Simulation summary

RuLi3Na2O4 (C2) was studied in SevenNet-0 (machine-learned potential), where its bulk modulus K equals 61 GPa.
a (100)-oriented Hf6C3N2O surface (C2/m) (6.8 Å thick film) was studied in WC, where its WF equals 2.71 eV.
Within GFN1-xTB (tight binding), a P-on-O substitution in anti-CdI2-type Ti2O (substitution level 1/9) is found to have a mean density of states in a window of roughly ±0.4 eV centred on EF of 2.826 states/eV per atom.
A Bi-on-Ge substitution (site 1 of 2) in GeS2 (Fdd2) (substitution level 1/12) was studied in PBEsol, where its net spin magnetic moment per cell equals 1 μB and its maximum spin magnetic moment on a single atom equals 0.198 μB.
A neutral P vacancy (site 1 of 8) in Ga7AlP8 (R3m) (48-atom cell) was studied in LDA (remark: doubtful), where its net spin magnetic moment per cell equals 0.235 μB and its maximum spin magnetic moment on a single atom equals 0.021 μB.
The (010) surface of Ba2AgIn2 (C2/m) (5.2 Å film) was studied in r2SCAN (remark: doubtful: it includes the strain energy of another functional's geometry), where its surface energy σ equals 0.56 J m-2.
The (110) surface of W (Pm-3n) (11.6 Å film) was studied in HSE03, where its WF equals 4.72 eV. In the lab, W (bcc, Im-3m) shows a work function of 5.25 eV ((110) face, thermionic emission).
Within HISS, PdRb2F3Cl (Amm2) is found to have a theoretical energy band gap of 4.79 eV.
A Se-on-O substitution (4-fold site) in Pb3O4 (Pbam) (substitution level 1/16) was studied in PBEsol (remark: doubtful: it relaxed to a cell whose proportions differ from the given one's by over 8%), where its substitution energy equals 2.25 eV.
Within LDA, a (100)-oriented Cu3Ag2 surface (P4/mmm) (9.7 Å thick film) is found to have a theoretical energy band gap of 0.00 eV.
Within optB88-vdW, the neutral Nb self-interstitial in MoNb2Se6 (P-1) (36-atom supercell, referenced to the pure elements) (remark: doubtful: it includes the strain energy of another functional's geometry) is found to have an energy of formation of 0.53 eV.
Within r2SCAN, a Co-on-Rh substitution in half-Heusler RhScTe (substitution level 1/8) is found to have a length of lattice vector a of 6.247 angstrom, a mean dopant-site bond length (CN = 8) of 2.650 angstrom and a relative variation of the volume per atom of -1.375 %.
A Hf-on-Zr substitution in ZrTl2Br6 (R-3) (substitution level 1/4) was studied in HSE06, where its theoretical widest gap in the density of states around EF equals 3.608 eV and its theoretical highest occupied to lowest unoccupied eigenvalue gap equals 3.608 eV.
Within MS-B86bl, MnSr2O3F (P4/nmm) (remark: not the ground state) is found to have a mean density of states in a window of roughly ±0.4 eV centred on EF of 0.134 states/eV per atom, a spin polarization P close to the Fermi level of 99.99 % and a maximum spin magnetic moment on a single atom of 3.577 μB.
ZnCaSi2N4 (I-4) was studied in PBEsol, where its C44 equals 126.0 GPa, its Poisson's ratio from the Hill-averaged bulk and shear moduli equals 0.300, its isotropic aggregate VP equals 8.046 km/s, its aggregate shear-wave velocity VS equals 4.303 km/s and its Debye temperature from elastic wave velocities equals 639.6 K.
A (001) film of MnSnAgTe3 (thickness: approx. 9 Å, indexing: ordered cell, substitution: S for outermost Te) was studied in HSE06, where its maximum spin magnetic moment on a single atom equals 4.306 μB.
a (11-20)-oriented Ni3Co surface (P-6m2) (7.4 Å thick film) was studied in PBEsol, where its net magnetic moment μ equals 0.94 μB/atom.
Np2SO (P4/mmm) was studied in MS-PBEl, where its net magnetic moment μ equals 1.80 μB/atom.
TiZrSe2Te2 (Pm) was studied in PET-OMAD-S (machine-learned potential) (remark: doubtful: it includes the strain energy of another functional's geometry), where its E_f equals -1.00 eV atom⁻¹.
Within SOGGA, Pt2B (P63/mmc) is found to have a mean density of states in a window of roughly ±0.4 eV centred on EF of 0.513 states/eV per atom.
Within HSE06, ScLuO3 (P63/mmc) is found to have an E_f of -3.71 eV atom⁻¹.
Within PBEsol, a neutral Se-site vacancy in La2AsSe (Pmmn) (calculated in a cell of 32 atoms) is found to have a mean density of states in a window of roughly ±0.4 eV centred on EF of 0.486 states/eV per atom.
GaLaOSe2 (Pca21) was studied in DD-r2SCANH, where its theoretical widest gap in the density of states around EF equals 2.990 eV and its theoretical highest occupied to lowest unoccupied eigenvalue gap equals 2.990 eV.
FeCoNi5Pt (Immm) was studied in PBEsol, where its E_f equals -0.05 eV atom⁻¹.